* Hg2ZnTe3 in C2, +1% biaxial strain in the (001) plane: GLLB-SC calculated E_gap 1.3 eV
* KMgH3 in Pm-3m, +1.5% biaxial strain in the (001) plane: HSEsol calculated E_gap 3.4 eV
* B11 CuTi, +1% (100) biaxial strain: WC calculated E_gap 0.0 eV
* β-tin nitride: HSE06@PBE calculated E_gap 1.3 eV; vs observed: Sn3N4 (Fd-3m): band gap = 1.6 eV (powder, soft X-ray absorption and emission spectroscopy)
* ordered Al₀.₅Ga₀.₅N in P3m1: GW (G₀W₀@PBE) calculated E_gap 4.0 eV
* ordered AlAs₀.₅Sb₀.₅ in P4̄m2: DFT (PBE) calculated E_gap 0.7 eV
* Mo4S7Se in P3m1: GLLB-SC calculated E_gap 1.0 eV
* Mo₂S₇TeW₂ in P3m1, +0.75% (0001) biaxial strain: r²SCAN+rVV10 calculated E_gap 0.2 eV
* K2O6BrCl in R3m, +1.2% uniaxial strain along [1-100]: r2SCAN meta-GGA calculated E_gap 4.8 eV
* Pb₆S₃Se₅Zn₂ in Pm, with the lattice vectors of Pb₆Cd₂S₃Se₅: HSE06@PBE calculated E_gap 0.9 eV
* lithium metathioborate in P3m1, uniaxial strain ∥ [0001]: -2%: HSE06@PBE (remark: doubtful: the k-points may have missed a band edge, or a crossing of bands) calculated E_gap 1.8 eV
* WMo3S8 in Cm, +0.5% uniaxial strain along [001]: vdW-DF-C09 calculated E_gap 0.8 eV
* MgO in Fm-3m, -1.6% biaxial strain in the (111) plane: HSE06@PBE calculated E_gap 6.5 eV; vs observed: unstrained MgO (rocksalt, Fm-3m): band gap = 7.77 eV (300 K)
* ordered Zr₀.₈Hf₀.₂O₂ in R3̄m: B3LYP+D3(BJ)-ATM calculated E_gap 5.4 eV
* BaCaHf₂O₆ in Pm, uniaxial strain ∥ [010]: +0.75%: HSE06@PBE calculated E_gap 5.3 eV
* KOSeV in Pmm2: r2SCAN meta-GGA calculated E_gap 0.0 eV
* β-tridymite silica in P6₃/mmc, pressure: 2 GPa: DFT (PBE) calculated E_gap 5.4 eV; vs observed: SiO2 (amorphous, fused silica) at ambient pressure: band gap = 9.0 eV (298 K)
* GeHfO₆Zn₂ in R3: HSE06@PBE calculated E_gap 4.6 eV
* Cu4Zn4AsP3 in P-43m, -1.5% biaxial strain in the (001) plane: DFT (PBE) calculated E_gap 0.0 eV
* CGe₃Si₂ in Imm2, pressure: 10 GPa: DFT (PBEsol) calculated E_gap 0.0 eV
* CrNiSe₂ in P3̄m1, uniaxial strain ∥ [11̄00]: +0.8%: r2SCAN meta-GGA calculated E_gap 0.0 eV
* ScBi2FeO6 in R3, +0.75% uniaxial strain along [0001]: SCAN (remark: not the ground state) calculated E_gap 1.8 eV
* ordered Ge₀.₂₅Si₀.₇₅O₂ in P2/m, uniaxial strain ∥ [100]: -2.4%: PBE0 calculated E_gap 6.3 eV
* YGa3 in Pm-3m, on the lattice of YAl3: rSCAN calculated E_gap 0.0 eV
* cubic hafnium oxide: r2SCAN meta-GGA calculated E_gap 3.9 eV; vs observed: HfO2 (phase not stated): band gap = 5.68 eV
* rutile titanium dioxide in P4₂/mnm, +1.2% (110) biaxial strain: HSEsol calculated E_gap 3.2 eV; vs observed: unstrained TiO2 (rutile, P42/mnm): band gap = 3.0 eV (direct)
* ordered Ga₀.₅Al₀.₅ in R3̄m: DFT-LDA calculated E_gap 0.0 eV
* CoMo₂RuTa₄ in R3̄m, +1% (0001) biaxial strain: DFT (PBE) calculated E_gap 0.0 eV
* GaInO₆Sc₂ in R3, under biaxial strain of +2% in the (112̄0) plane, other dimensions fixed: HSE06+D3(BJ)-ATM calculated E_gap 5.1 eV
* GeSSe, ultrathin sheet: DFT (PBE) (remark: doubtful: the gap is so narrow that the bands may be crossed or inverted) calculated E_gap 0.1 eV
* zinc-blende CdSe in F-43m: HSE03 calculated E_gap 1.4 eV; vs observed: band gap = 1.7 eV (zincblende, 300 K)
* Mn₃Sn₂V₃ in P6̄m2, +1.6% (0001) biaxial strain: revPBE calculated E_gap 0.0 eV